compound; space group; case; functional; result; lab value
GdIr2Sn; Fm-3m; -; GGA-PBE; "largest local moment 6.92 Bohr magnetons; spontaneous magnetization 0.97 T; absolute DOS spin polarization at EF 18 %"; -
triclinic LiMo2O4; #2; -; r2SCAN+rVV10; average volume per atom 10.6 A^3/atom; -
rhombohedral HfAs2O7; #148; -; HSE06; heat of formation -1.98 eV atom⁻¹; -
rhombohedral PbHfO3; #160; -; r2SCAN+rVV10; average volume per atom 14.2 A^3/atom; PbHfO3 (Pbam): volume = 14.12 Å³/atom (diffraction)
tetragonal CrWF6; #87; -; r2SCAN with spin-orbit coupling in second variation; orbital magnetic moment of the most magnetic atom (r2SCAN) -0.016 Bohr magnetons; -
rhombohedral GdLu3O6; #146; -; GGA-PBE; "largest local moment 6.78 Bohr magnetons; spontaneous magnetization 0.57 T; energy of the lowest non-ferromagnetic order relative to the ferromagnetic state 0.0 meV per magnetic atom"; -
trigonal AgScP2S6; #163; -; r2SCAN+rVV10; magnetic moment 0.00 μB/atom; -
hexagonal CaYIr3Al; #187; -; r²SCAN; average volume per atom 17.7 A^3/atom; -
hexagonal TiTaNi6; #187; -; r²SCAN; heat of formation -0.39 eV atom⁻¹; -
Cs2AuH2; P-3m1; -; rev-vdW-DF2; magnetic moment 0.00 μB/atom; -
hexagonal CsNb6I11; #182; -; r2SCAN+rVV10; calculated direct gap Eg^dir 0.67 eV; -
rhombohedral SrCd(CO3)2; #148; -; r²SCAN; heat of formation -1.96 eV atom⁻¹; -
rhombohedral Ti2Ta3Al2C3; #166; -; r²SCAN; "density 8.99 g/cm³; cohesive energy (E_coh) 7.07 eV atom⁻¹; N(EF) 0.33 per eV per atom"; -
MgMnO2(OH)2; C2/c; -; GGA-PBE; average volume per atom 9.1 A^3/atom; -
TlFe2Se2; C2/m; -; r²SCAN; calculated direct gap Eg^dir 0.31 eV; -
orthorhombic Sr3P4; #43; -; HSE06; calculated bandgap energy 1.51 eV; -
monoclinic Na3AlCr2O6; #8; -; GGA-PBE; average volume per atom 10.3 A^3/atom; -
Ta4Ir2B11; P-3m1; no spin; GGA-PBE; heat of formation -0.47 eV atom⁻¹; -
MnCl2; Pnnm; -; r2SCAN+U; "density 3.06 g/cm³; decomposition energy ΔEd (compound minus competing phases) 14 meV atom⁻¹"; MnCl2 (C19, R-3m): density = 2.977 g/cm³
Y2MgGe2; P4/mbm; -; r²SCAN; "modulus of rigidity (G) 61.3 GPa; elastic modulus (E) 146 GPa"; -
Rb2CrF4; I4/mmm; -; r2SCAN+U; average volume per atom 17.8 A^3/atom; -
tetragonal K2CuBN2; #139; -; r²SCAN; calculated bandgap energy 1.51 eV; -
orthorhombic Mn2VF6; #60; -; r²SCAN; average volume per atom 12.6 A^3/atom; -
trigonal Li3SmSb2; #164; -; r²SCAN; average volume per atom 22.0 A^3/atom; -
orthorhombic KCuMn3S4; #67; -; r²SCAN; "density 3.10 g/cm³; decomposition energy ΔEd (compound minus competing phases) 51 meV atom⁻¹; cohesive energy (E_coh) 3.94 eV atom⁻¹"; -
alpha-LiAlO2; R-3m; -; HSE06; "calculated direct gap Eg^dir 8.57 eV; density 3.43 g/cm³; decomposition energy ΔEd (compound minus competing phases) -82 meV atom⁻¹"; density = 3.41 g/cm³ (α)
BaAgBr3; Pnma; -; HSEsol; "calculated direct gap Eg^dir 3.03 eV; density 5.36 g/cm³; decomposition energy ΔEd (compound minus competing phases) 7 meV atom⁻¹"; -
Cs2SnSe3; C2/m; -; HSE06; calculated direct gap Eg^dir 2.80 eV; -
monoclinic ZrI2; #8; -; r2SCAN+D3; average volume per atom 33.2 A^3/atom; ZrI2 (P21/m): volume = 31.61 Å³/atom (diffraction)
orthorhombic Pb2PtO6; #31; -; r²SCAN; average volume per atom 13.8 A^3/atom; -
tetragonal TiFeCo2P2; #122; -; r²SCAN; average volume per atom 13.0 A^3/atom; -
hexagonal WI3; #193; -; r2SCAN+U+rVV10; heat of formation -0.23 eV atom⁻¹; -